## VHfS2Te2 (space group P-6m2)
r2SCAN+rVV10+SOC results
total magnetic moment per atom: 0.17 μ_B/atom

## AlCo3Mn2 (space group Cmmm), +0.75% biaxial strain parallel to (100)
WC results
total magnetic moment per atom: 1.34 μ_B/atom

## Mn2YGeSi (space group I4mm)
AM05 results
total magnetic moment per atom: 0.71 μ_B/atom

## Mn2V (space group C2/m)
optB86b-vdW+SOC results
remark: doubtful
total magnetic moment per atom: 1.11 μ_B/atom

## CdEu4STe4 (space group R3m)
PBEsol results
total magnetic moment per atom: 2.79 μ_B/atom

## FeBaSeO6 (space group P312)
r2SCAN results
remark: doubtful
total magnetic moment per atom: 0.22 μ_B/atom

## VCsSSe2 (space group P-1)
r2SCAN results
total magnetic moment per atom: 0.20 μ_B/atom

## Sc3CoIn2 (space group P4/mmm)
WC results
total magnetic moment per atom: 0.06 μ_B/atom

## MoIr2CuAl4 (space group P4mm)
PBEsol results
total magnetic moment per atom: 0.05 μ_B/atom

## ilmenite-type NiMnO3 (space group R-3), -2% biaxial strain parallel to (0001)
ωB97X results
total magnetic moment per atom: 0.20 μ_B/atom
measured: unstrained NiMnO3 (R-3): saturation moment per atom 0.088 μB (298 K, room temperature, not ground state)

## ZrCo2In (space group Immm)
HSE06 results
total magnetic moment per atom: 0.80 μ_B/atom

## hexagonal FeGe (space group P6/mmm), -1.2% uniaxial strain along [1-100]
r2SCAN results
total magnetic moment per atom: 1.09 μ_B/atom
measured: FeGe (P213): net moment 0.5 μB/atom (on a bulk sample)

## CuNi3Mn2 (space group P4/mmm)
r2SCAN results
total magnetic moment per atom: 0.00 μ_B/atom

## NiRuNb2 (space group P4/mmm), at the lattice parameters of W2RuNi
PBEsol results
total magnetic moment per atom: 0.00 μ_B/atom

## InMn (space group P6/mmm)
LDA (VWN) results
total magnetic moment per atom: 1.49 μ_B/atom

## Co6SiGe2 (space group P-62m)
OFR2 results
total magnetic moment per atom: 0.64 μ_B/atom